{"formula": "NbCo₆Ge₆(101̄1) surface", "sg": "P6/mmm", "case": "11.2-Å-thick slab", "xc": "PBE", "remark": "doubtful: it includes the strain energy of another functional's geometry", "γ_surf [J/m2]": 1.72}
{"formula": "SrLi₃", "sg": "Fm3̄m", "xc": "PBEsol", "DOS within ~0.4 eV of E_F [states/eV per atom]": 0.784, "isotropic shear modulus μ (Hill approximation) [GPa]": 1.47, "Hill-averaged Young's modulus [GPa]": 4.25, "frequency of the highest optical mode at Γ in the computed cell [cm^-1]": 248.9, "orientation-averaged ρλ product [10⁻¹⁶ Ω m²]": 12.89, "Poisson's ratio (Hill)": 0.446}
{"formula": "B3 AlAs(110) surface", "case": "6.1-Å-thick slab", "xc": "LDA", "γ_surf [J/m2]": 0.96}
{"formula": "TiMoSi2", "sg": "P21/m", "case": "(110) surface, 9.2 Å film", "xc": "PBEsol", "WF [eV]": 3.77}
{"formula": "GeO", "sg": "P4/nmm", "case": "sheet, 5-layer stack", "xc": "HSE06@PBE", "E_vac − E_VBM [eV]": 5.28}
{"formula": "MgCdZnO3", "sg": "P3m1", "case": "(11-20) surface, 9.4 Å film", "xc": "LDA", "remark": "doubtful: it includes the strain energy of another functional's geometry", "γ_surf [J/m2]": 1.64}
{"formula": "alpha-LiAlO2", "sg": "R-3m", "experiment": "LiAlO2 (P41212): volume 10.52 Å³/atom (diffraction)", "xc": "MACE-MPA-0 (machine-learned potential)", "mean atomic volume [Å^3/atom]": 8.3}
{"formula": "B1 MgO", "experiment": "formation enthalpy -143.84 kcal/mol (fcc, 298 K)", "xc": "r²SCAN+rVV10", "ΔH_f [eV/atom]": -3.03}